DFT results

| Compound | Space group | Case | Theory | Remark | Result | measured |
|---|---|---|---|---|---|---|
| F$_{2}$FrK | R$\bar{3}$m, rhombohedral | - | DFT-r2SCAN | - | mean electron mass 0.39 m_e | - |
| NBT | C2/m, monoclinic | - | DFT-HSE06 | - | volume 15.3 Å³/atom | - |
| Hf2RuSi2 | Immm | - | SevenNet-0 (machine-learned potential) | - | bulk modulus 178 GPa | - |
| Ga$_{2}$HfN$_{2}$V$_{3}$ | P3m1, trigonal | - | DFT-r2SCAN | - | phonon-limited resistivity at 300 K 65.3 μΩ cm | - |
| BaBeO$_{4}$Si | Cm, monoclinic | - | DFT-r2SCAN | without LO-TO splitting | top optical phonon 977 cm-1 | - |
| Ca3CoC4 | C2/m | +1% biaxial strain in the (100) plane | DFT-r2SCAN | - | volume 15.4 Å³/atom | - |
| Cu$_{2}$MgO$_{2}$Se$_{2}$Sr$_{2}$ | I4/mmm, tetragonal | - | r2SCAN+rVV10 | - | mean electron mass 0.23 m_e | - |
| Ag$_{3}$BiO$_{6}$Tl$_{2}$ | C2/m, monoclinic | biaxial ε$_{∥}$ = +1.6%, (100) plane | vdW-DF-cx | - | calculated smallest direct gap 1.341 eV | - |
| GaNbO4 | Pnc2 | - | DFT-PBEsol | doubtful | mean electron mass 1.48 m_e | - |
| ordered Hf$_{0.25}$Zr$_{0.75}$TaN | I4mm, tetragonal | - | DFT-HSE06 | - | density of states within about 0.4 eV of the Fermi level 0.333 states/eV per atom | - |
| HfSbTi | P4/nmm, tetragonal | - | r2SCAN+D3(BJ)-ATM | - | volume 19.8 Å³/atom | - |
| AlB$_{2}$Cr$_{2}$ MAB phase | - | - | DFT-HSE06 | - | volume 9.1 Å³/atom | - |
| ordered Mo$_{0.5}$W$_{1.5}$Ta | Cmm2, orthorhombic | - | DFT (LDA) | - | density of states within about 0.2 eV of the Fermi level 0.498 states/eV per atom | - |
| NbMoPt6Zn4 | I4/mmm | - | DFT-HSE06 | - | volume 14.7 Å³/atom | - |
| Ga4AsSb3 | Pmm2 | - | PET-OMat-S (machine-learned potential) | - | mean lattice thermal conductivity at 300 K 15.09 W/(m K); mean lattice thermal conductivity at 300 K with a single isotope of each element 15.29 W/(m K) | GaAs0.25Sb0.75 (alloy, F-43m): thermal conductivity 0.058 W/(cm K) (ceramic, 300 K, total, hot pressed) |
| N$_{2}$NbTi | Pmm2, orthorhombic | - | PET-MAD-S 1.6 (machine-learned potential) | without LO-TO splitting | top optical phonon 622 cm-1 | - |
| HfPtS$_{8}$V$_{2}$ | C2/m, monoclinic | lattice fixed to that of HfSn$_{2}$PtS$_{8}$ | DFT-r2SCAN | - | net moment 0.17 μB/atom | - |
| GaMgZn | I4mm, tetragonal | - | MACE-MPA-0 (machine-learned potential) | without LO-TO splitting | top optical phonon 224 cm-1 | - |
| CoTa$_{2}$ | I4/mcm, tetragonal | biaxial ε$_{∥}$ = +2%, (110) plane | PET-OMAD-S (machine-learned potential) | - | lowest optical phonon at the zone centre (negative if imaginary) 90.71 cm⁻¹ | - |
| AgAlS2 | P3m1 | - | DFT-HSE06 | - | lattice constant a 3.519 Å; lattice constant c 6.858 Å; density 4.492 g/cm³; mean distance to the nearest neighbour 2.413 Å; shortest distance from S to its first shell of neighbours 2.378 Å; longest distance from S to its first shell of neighbours 2.714 Å | a = 3.5, c = 6.84 Å (diffraction); AgAlS2 (chalcopyrite, I-42d): density 3.94 g/cm³ |
| Mo2Co2PtNi | P4/mmm | on the lattice of Fe2Co2PtNi | DFT-r2SCAN | - | density of states within about 0.2 eV of the Fermi level 0.960 states/eV per atom | - |
| AlSbSnTe$_{4}$ | R3m, rhombohedral | - | DFT-r2SCAN | - | density of states within about 0.2 eV of the Fermi level 0.080 states/eV per atom | - |
| Al$_{2}$BGaP$_{4}$ | R3m, rhombohedral | - | SCAN+rVV10 | - | energy of formation -0.41 eV/atom | - |
| monoclinic Sr$_2$CP$_2$BrI | Cm, monoclinic | - | DFT-r2SCAN | without LO-TO splitting | top optical phonon 1302 cm-1 | - |
| SrCu2Ge2 | I4/mmm | - | PET-OMat-S (machine-learned potential) | - | volume 18.8 Å³/atom | - |
| AuMoTa$_{2}$ | Fm$\bar{3}$m, cubic | - | DFT-r2SCAN | without LO-TO splitting | top optical phonon 205 cm-1 | - |
| AlGaPt$_{5}$ | P4/mmm, tetragonal | - | PET-OMat-S (machine-learned potential) | - | lowest optical phonon at the zone centre (negative if imaginary) 62.41 cm⁻¹ | - |
| Nb5V | C2/m | - | DFT-PBEsol | - | density of states within about 0.2 eV of the Fermi level 1.515 states/eV per atom | - |
| AuBi$_{3}$Ni | P2$_{1}$/m, monoclinic | shear strain of +4.5% between the [010] and [001] directions | DFT-PBEsol | without LO-TO splitting | top optical phonon 213 cm-1 | - |
| Sr2CaF6 | Immm | - | SevenNet-0 (machine-learned potential) | - | bulk modulus 70 GPa | - |
| CoNb$_{4}$PdTi$_{6}$ | I4/mmm, tetragonal | - | vdW-DF3-opt2 | - | calculated band gap 0.00 eV | - |
| Ga$_{5}$Sr | P6/mmm, hexagonal | - | DFT-r2SCAN | - | resistivity times mean free path, ρλ (along c) 21.66 10⁻¹⁶ Ω m² | - |